Simulation summary

According to PBEsol, antifluorite sodium selenide (under 2 GPa) has a bulk modulus of 34 GPa.

At the LDA level, BaLi$_{5}$ (P6/mmm) shows a bulk modulus of 13 GPa.

At the PBEsol level, VRuSi (F$\bar{4}$3m) shows a bulk modulus of 198 GPa.

At the PBE level, zinc-blende BeS (F-43m) shows a bulk modulus of 93 GPa. Experiment gives it a bulk modulus of 105 GPa.

According to PET-OMAD-S (machine-learned potential), YGa$_{2}$ (P6/mmm) has a bulk modulus of 73 GPa.

According to PET-OMAD-S (machine-learned potential), wurtzite aluminum nitride (P6$_{3}$mc) (under 5 GPa) has a bulk modulus of 217 GPa. In the lab, AlN (4-coordinated, P63mc) at ambient pressure shows a bulk modulus of 194 GPa.

According to PET-OMat-S (machine-learned potential), Ti2CuAl (P4/mmm) has a bulk modulus of 115 GPa.

At the PBEsol level, ordered Sc$_{0.25}$Ga$_{0.75}$N (Cm) shows a bulk modulus of 172 GPa.

According to PBEsol, ordered Sc$_{0.5}$Al$_{0.5}$N (R$\bar{3}$m) (+2.25% shear, axes [0001] and [11$\bar{2}$0]) has a bulk modulus of 232 GPa.

At the PW91 level, L12 scandium trialuminide (Pm$\bar{3}$m) shows a bulk modulus of 85 GPa. Experimentally, it has a bulk modulus of 99 GPa (L1_2, 298 K).

According to PBEsol, TiVC$_{2}$ (P4/mmm) has a bulk modulus of 296 GPa.

According to PBEsol, InAl$_{2}$N$_{2}$As (I$\bar{4}$m2) has a bulk modulus of 121 GPa.

According to PET-OMat-S (machine-learned potential), B2NP (P3m1) has a bulk modulus of 210 GPa.

According to LDA, rock-salt SrTe (Fm-3m) has a bulk modulus of 39 GPa. In experiments on it, the bulk modulus is 39.5 GPa (powder).

According to PBEsol, Al$_{2}$GaN$_{3}$ (I4/mmm) has a bulk modulus of 254 GPa.

According to PET-OMAD-S (machine-learned potential), Ba$_{2}$Mg$_{4}$Bi$_{3}$As (Cm) has a bulk modulus of 36 GPa.

According to MACE-MPA-0 (machine-learned potential), ordered Ta$_{0.5}$Nb$_{0.5}$Mo (Fm$\bar{3}$m) has a bulk modulus of 263 GPa.

At the PBEsol level, ε-titanium hydride (I4/mmm) shows a bulk modulus of 151 GPa. As measured, TiH2 (I4/mmm) has a bulk modulus of 142 GPa (powder, synchrotron X-ray diffraction to 90 GPa).

At the PBEsol level, BeZnSeTe (R3m) shows a bulk modulus of 63 GPa.

According to PBEsol, Ga$_{2}$AlP$_{2}$As (I$\bar{4}$m2) has a bulk modulus of 80 GPa.

At the PBEsol level, ordered Ga$_{0.5}$Al$_{0.5}$Sb (P$\bar{4}$m2) shows a bulk modulus of 53 GPa.

According to PBEsol, ordered Zr$_{0.5}$Ti$_{0.5}$C (P4/mmm) has a bulk modulus of 243 GPa.

At the PET-OMAD-S (machine-learned potential) level, MgGeSe3 (R-3) shows a bulk modulus of 61 GPa.

At the PBEsol level, B$_{2}$NAs (P$\bar{4}$m2) shows a bulk modulus of 206 GPa.

At the PBEsol level, calcium cyanamide (C2/m) shows a bulk modulus of 75 GPa.

At the PET-OMAD-S (machine-learned potential) level, B2 TiOs (Pm-3m) shows a bulk modulus of 234 GPa.

According to PET-OMAD-S (machine-learned potential), epsilon-zirconium dihydride (I4/mmm) (under 10 GPa) has a bulk modulus of 166 GPa. In experiments on ZrH2 (I4/mmm) at ambient pressure, the bulk modulus is 125 GPa.

At the PBEsol level, AgAl (P$\bar{3}$m1) shows a bulk modulus of 101 GPa.

At the PBEsol level, CuTaW$_{2}$ (P4mm) shows a bulk modulus of 255 GPa.

According to PBEsol, InGaN2 (R-3m) (+1% uniaxial strain along [0001]) has a bulk modulus of 196 GPa.

According to PBEsol, K$_{2}$BrF (P4/mmm) has a bulk modulus of 19 GPa.

At the PET-OMAD-S (machine-learned potential) level, TaHfC$_{2}$ (P4/mmm) (at the lattice parameters of TaNbC$_{2}$) shows a bulk modulus of 332 GPa.